First-principles data

A two-dimensional (2D) nanosheet of 6H-lead iodide (3 ML) was studied in HSE06@PBE, where its electron affinity equals 3.62 eV.
Within r²SCAN, Zn3CdO4 (No. 215) is found to have a hole mass (harmonic mean over directions) of 0.377 m_e.
Within SevenNet-l3i5+D3(BJ) (machine-learned potential), tetragonal SrZrO3 (I4/mcm) is found to have a volume of 14.1 Å³/atom. Experiment gives SrZrO3 (Pnma) a volume of 13.79 Å³/atom (diffraction).
ε-indium sulfide was studied in GGA-PBE, where its energy of formation equals -0.54 eV/atom. In the lab, In2S3 (I41/amd) shows a formation enthalpy of -82.8 kcal/mol (Knudsen mass spectrometry).